r2SCAN predicts that B3Ni4 (C2221, no. 20) has a formation energy of -0.28 eV atom⁻¹. Experimentally, B3Ni4 (orthorhombic, Pnma) has a formation enthalpy of -179.1 kJ/mol (298 K). r2SCAN+rVV10 predicts that AlCl4Cu (P-42c, no. 112) has a theoretical electronic band gap of 3.10 eV. In experiments on it, the optical gap is 4.39 eV (powder, diffuse reflectance). PBEsol predicts that BaPbZr6 (Cmcm, no. 63) has a formation energy of -0.11 eV atom⁻¹. r2SCAN+rVV10 predicts that a (100)-oriented surface of AgTe3 (Im-3m, no. 229) has a surface energy of 0.37 J/m^2. r2SCAN predicts that Si3Y4Zr (I4/mcm, no. 140) has a magnetization M of 0.49 Bohr magnetons per atom. r2SCAN+rVV10 predicts that InNbMoO7 (P21/m) has a theoretical smallest valence-to-conduction band separation at the same k-point of 2.30 eV. r2SCAN+rVV10 gives GaO4Sb (P21/c, no. 14) a V/N of 10.7 Å³/atom. r2SCAN predicts that the (001) surface of SrCa12Bi4Se2Br10 (I4/mmm) has a surface energy of 0.37 J/m^2. DD-r2SCANH with spin-orbit coupling gives ordered Mg0.75Zn0.25S (P-43m, no. 215) an excess of the smallest direct bandgap over the fundamental bandgap at the DD-r2SCANH level of 0.00 eV. r2SCAN+U gives GeO7V2 (Pa-3, no. 205) a theoretical smallest valence-to-conduction band separation at the same k-point of 2.85 eV. RPBE gives Ag14Ca2Pd3 (R-3m, no. 166) (remark: −0.21 eV on another face) a RPBE ΔE_ads(*O) of 0.72 eV. r2SCAN predicts that orthorhombic BaGeO3 has an ε∞ (r2SCAN) of 3.07. r2SCAN predicts that Lu3Ni2Y3 (Pmc21, no. 26) has a magnetization M of 0.15 Bohr magnetons per atom. r2SCAN+rVV10 gives the (001) surface of Cs2LiAgTe2 (P-4m2) an E_vac − E_VBM (semilocal DFT) of 2.02 eV and a semilocal electron affinity χ = E_vac − EC of 0.38 eV. r2SCAN predicts that ordered Sr0.5Ca0.5YSc2GaSiS2 (P21/m, no. 11) (remark: the magnetic order is undecided) has a largest atomic magnetic moment of 0.07 μB, a μ_0M_s of 0.01 T, an abs((N_↑ − N_↓)/(N_↑ + N_↓)) at EF of 5 % and an energy of the lowest non-ferromagnetic order relative to the ferromagnetic state of 1 meV per magnetic atom. r2SCAN gives the (0001) surface of Al38VN39 (P31m) a surface energy of 2.22 J/m^2.